Task: estimate the r2SCAN meta-GGA result for Fr2AsCl5 (I4mm) (+0.75% biaxial strain in the (001) plane).
Answer: lattice strain perpendicular to the (001) planes -0.723 %

Q: What does DFT (PBEsol) give for rhombohedral HgZn$_{4}$SSe$_{4}$ (No. 160)?
A: The lowest zone-centre optic mode frequency (negative when imaginary) is 22.04 cm^-1 and the lattice contribution to the c-axis thermal conductivity at 300 K is 0.436 W m⁻¹ K⁻¹.

Q: What does DFT (PBEsol) give for AgBi3O6 (P2/m)?
A: The V/N is 15.1 A^3/atom.

Task: estimate the DFT (PBEsol) result for tetragonal BaMnCoP$_{2}$ (No. 119).
Answer: lowest zone-centre optic mode frequency (negative when imaginary) 102.9 cm^-1

Q: What does EAM (force field) give for tetragonal Ta$_{2}$Pd (No. 129) (applied [001]–[100] shear of +2.25%)?
A: The elastic strain energy is 2.276 meV per atom and the shear stress is 1.855 GPa.

Q: What does HSE06 hybrid DFT give for orthorhombic Ta$_{2}$Co$_{2}$Ir$_{3}$Rh (No. 69) (remark: without LO-TO splitting)?
A: The highest optical phonon frequency at Γ is 267 cm^-1.

Q: What does r2SCAN+rVV10+SOC give for tetragonal KBaSrLa$_{3}$Ca$_{6}$ (No. 107)?
A: The V/N is 45.6 A^3/atom.

Task: estimate the r2SCAN meta-GGA result for trigonal Mn$_{2}$Fe$_{7}$ (No. 162) (remark: not the ground state; doubtful: the cells may be in different spin or electronic states, so their differences needn't come from the stated change).
Answer: lowest zone-centre optic mode frequency (negative when imaginary) 154.8 cm^-1

Task: estimate the DFT-LDA result for L12 Fe3Ga (Pm-3m).
Answer: V/N 11.4 A^3/atom
In the lab, Fe3Ga (Pm-3m) shows a volume of 12.67 Å³/atom (diffraction).

Q: What does PET-OMat-S (machine-learned potential) give for Ta2WN3 (P-62c)?
A: The formation enthalpy is -0.83 eV/atom.

Task: estimate the CHGNet 0.3.0 (machine-learned potential) result for orthorhombic BaPbLu$_{4}$O$_{8}$ (No. 38) (under biaxial strain of -1.5% in the (001) plane).
Answer: V/N 14.6 A^3/atom

Task: estimate the r2SCAN meta-GGA result for Mg6ZrO8 (Fm-3m).
Answer: lowest zone-centre optic mode frequency (negative when imaginary) 157.1 cm^-1, Tr(κ$_{L}$)/3 at 300 K 9.205 W m⁻¹ K⁻¹ and average κ$_{L}$ at 300 K (isotopically pure) 9.326 W m⁻¹ K⁻¹

Q: What does rSCAN give for monoclinic Pb$_{2}$ZnSn$_{3}$Se$_{6}$ (No. 12) (remark: doubtful: it includes the strain energy of another functional's geometry)?
A: The formation enthalpy is -0.51 eV/atom.

Task: estimate the MACE-MPA-0 (machine-learned potential) result for BaGa2PbO6 (R-3).
Answer: formation enthalpy -1.90 eV/atom

Q: What does MACE-MPA-0 (machine-learned potential) give for rhombohedral Al$_{3}$B$_{2}$P$_{3}$As$_{2}$ (No. 160) (under biaxial strain of -1.5% in the (0001) plane) (remark: without LO-TO splitting)?
A: The highest optical phonon frequency at Γ is 545 cm^-1.

Task: estimate the PET-MAD-S 1.6 (machine-learned potential) result for rhombohedral Ti$_{3}$O (No. 167) (remark: without LO-TO splitting).
Answer: highest optical phonon frequency at Γ 521 cm^-1

Task: estimate the DFT (PBEsol) result for monoclinic Na$_{5}$InO$_{4}$ (No. 12) (remark: doubtful).
Answer: static dielectric constant 6.7

Q: What does DFT-LDA give for SrMg2SbBi (P3m1)?
A: The V/N is 29.4 A^3/atom.

Task: estimate the r2SCAN meta-GGA result for Cs2HfCl6 (Fm-3m).
Answer: formation enthalpy -2.34 eV/atom

Q: What does r2SCAN meta-GGA give for trigonal Ba$_{3}$Mg$_{2}$ (No. 164)?
A: The basal-plane ρ$_{e}$-ph at 300 K is 111.6 μΩ cm, the ρ$_{c}$ (phonon-limited, 300 K) is 111.2 μΩ cm, the electron-phonon interaction constant lambda is 0.637 and the mean free path of electrons at 300 K is 2.794 nm.

Task: estimate the PET-OMat-S (machine-learned potential) result for orthorhombic Sc$_{2}$ZrGa (No. 47).
Answer: G$_{VRH}$ 29.02 GPa, VRH Young's modulus 76.04 GPa, Poisson's ratio (Hill) 0.310, longitudinal sound velocity v$_{l}$ (polycrystalline) 4.630 km s⁻¹, aggregate shear-wave velocity V$_{S}$ 2.429 km s⁻¹ and Debye temperature Θ$_{D}$ from the average sound velocity 292.4 K

Task: estimate the r2SCAN meta-GGA result for monoclinic AgZnAlS$_{3}$ (No. 8).
Answer: lowest zone-centre optic mode frequency (negative when imaginary) 48.79 cm^-1

Task: estimate the PBEsol+D3(BJ) result for trigonal GaAl$_{2}$P$_{2}$As (No. 156) ([11$\bar{2}$0] axis strained uniaxially by -1%).
Answer: elastic strain energy 0.814 meV per atom and applied uniaxial stress (σ > 0 for tension) -1.230 GPa

Task: estimate the DFT (PBEsol) result for rhombohedral IrPt$_{3}$Rh$_{4}$ (No. 166) (1.5 GPa) (remark: without LO-TO splitting).
Answer: highest optical phonon frequency at Γ 240 cm^-1

Q: What does optB88-vdW give for tetragonal Ba$_{3}$Ti$_{2}$S$_{7}$ (No. 139) (2 GPa)?
A: The DOS within ~0.4 eV of E$_{F}$ is 0.236 states/eV per atom.

Q: What does PET-MAD-S 1.6 (machine-learned potential) give for cubic IrSbTe (No. 198)?
A: The Tr(κ$_{L}$)/3 at 300 K is 16.91 W m⁻¹ K⁻¹ and the average κ$_{L}$ at 300 K (isotopically pure) is 17.39 W m⁻¹ K⁻¹.

Q: What does r2SCAN meta-GGA give for Y4RuAg3 (P4/mmm)?
A: The DOS within ~0.2 eV of E$_{F}$ is 0.690 states/eV per atom.

Q: What does DFT-LDA give for hexagonal Pd$_{2}$Si (No. 189)?
A: The calculated electronic band gap is 0.00 eV.
Experimentally, Pd2Si (P-62m) has a band gap of 0 eV (a metal, no gap).

Task: estimate the HSE06 hybrid DFT result for ilmenite-type ZnSiO3 (R-3).
Answer: formation enthalpy -2.26 eV/atom
Experimentally, ZnSiO3 (phase not stated) has a formation enthalpy of -1262 kJ/mol.

Q: What does r2SCAN+D4 give for monoclinic In$_{4}$NP$_{2}$As (No. 8)?
A: The calculated electronic band gap is 0.00 eV.

Task: estimate the r2SCAN meta-GGA result for tetragonal HfCo$_{2}$B$_{2}$ (No. 139).
Answer: electron-phonon resistivity at 300 K 7.7 μΩ cm

Task: estimate the PBEsol+DMFT result for MoWAu10 (C2/m).
Answer: max. long-lived d moment (PM state) 2.293 μ_B and maximum short-time (τ = 0) d-shell moment 2.846 μ_B